{"compound": "hexagonal GeSb4Te7", "space_group": "P-3m1", "system": "+1.6% uniaxial strain along [1-100]", "method": "rVV10", "volume per atom [Å3/atom]": 33}
{"compound": "Sr2Ir2AlSi", "space_group": "P4mm", "system": "-1.5% biaxial strain in the (001) plane", "method": "r²SCAN", "volume per atom [Å3/atom]": 24}
{"compound": "SrCa5Se6", "space_group": "C2/m", "method": "PET-OMat-S+D3(BJ) (machine-learned potential)", "volume per atom [Å3/atom]": 26}
{"compound": "Al₃PAs₂", "space_group": "No. 119", "system": "ε_biax = +2% in the (001) plane", "method": "r²SCAN", "volume per atom [Å3/atom]": 22}
{"compound": "indium bismuthide", "space_group": "No. 129", "method": "LDA", "volume per atom [Å3/atom]": 29, "measured": "volume 29.88 Å³/atom (diffraction)"}
{"compound": "YRh₂GeAs", "space_group": "No. 107", "method": "MACE-MPA-0 (machine-learned potential)", "volume per atom [Å3/atom]": 18}
{"compound": "InAl₂PAs₂", "space_group": "No. 156", "method": "PBEsol", "volume per atom [Å3/atom]": 24}
{"compound": "Pb₄SSeTe₂", "space_group": "No. 156", "method": "r²SCAN", "volume per atom [Å3/atom]": 39}
{"compound": "KYS₂", "space_group": "No. 166", "system": "ε_biax = -1% in the (11-20) plane", "method": "WC", "volume per atom [Å3/atom]": 25, "measured": "unstrained KYS2 (R-3m): volume 25.54 Å³/atom (293 K, diffraction)"}
{"compound": "Ba₂OsBiO₆", "space_group": "No. 148", "method": "HISS", "remark": "not the ground state", "volume per atom [Å3/atom]": 15}
{"compound": "CsRhSe₂", "space_group": "No. 164", "method": "r²SCAN", "volume per atom [Å3/atom]": 26}
{"compound": "Mg₃ZnO₄", "space_group": "No. 166", "method": "MACE-MPA-0 (machine-learned potential)", "volume per atom [Å3/atom]": 10}
{"compound": "B27 titanium monosilicide", "method": "r2SCAN-L", "volume per atom [Å3/atom]": 15}
{"compound": "SbS", "space_group": "No. 164", "method": "vdW-DF-C09", "volume per atom [Å3/atom]": 25}
{"compound": "TaCo2B4", "space_group": "Immm", "method": "PET-OMat-S (machine-learned potential)", "volume per atom [Å3/atom]": 9}
{"compound": "SnPbGe₂Si₈", "space_group": "No. 1", "method": "SevenNet-l3i5 (machine-learned potential)", "volume per atom [Å3/atom]": 24}